Computed values

[r2SCAN+D3(BJ)] MgO₃Ti [P4mm, #99]: volume per atom = 12.2 Å³/atom [lab value: MgO3Ti (R-3): volume 10.25 Å³/atom (diffraction)]
[PET-MAD-S 1.6 (machine-learned potential)] WSiO4 [Pnc2]: volume per atom = 9.2 Å³/atom
[rigid-ion Morse (force field)] Cu₂O₂Sr [I4₁/amd, #141], +2% equibiaxial strain in (001) (remark: doubtful: it relaxed to a cell whose proportions differ from the given one's by over 8%): volume per atom = 14.1 Å³/atom
[MACE-MPA-0+D3(BJ) (machine-learned potential)] spinel CdS₄Y₂, at 1 GPa: volume per atom = 24.7 Å³/atom
[SevenNet-0 (machine-learned potential)] Hf2V [P-6m2]: volume per atom = 19.5 Å³/atom
[GGA-PBE] MoN₂W [P3m1, #156], -4.5% equibiaxial strain in (0001): volume per atom = 9.6 Å³/atom
[GFN1-xTB (tight binding)] CSi₇ [P3m1, #156]: volume per atom = 19.3 Å³/atom
[PET-OMat-S (machine-learned potential)] γ-CuTi, uniaxially strained by -1.5% along [110]: volume per atom = 14.3 Å³/atom [lab value: unstrained CuTi (P4/nmm): volume 14.22 Å³/atom (diffraction)]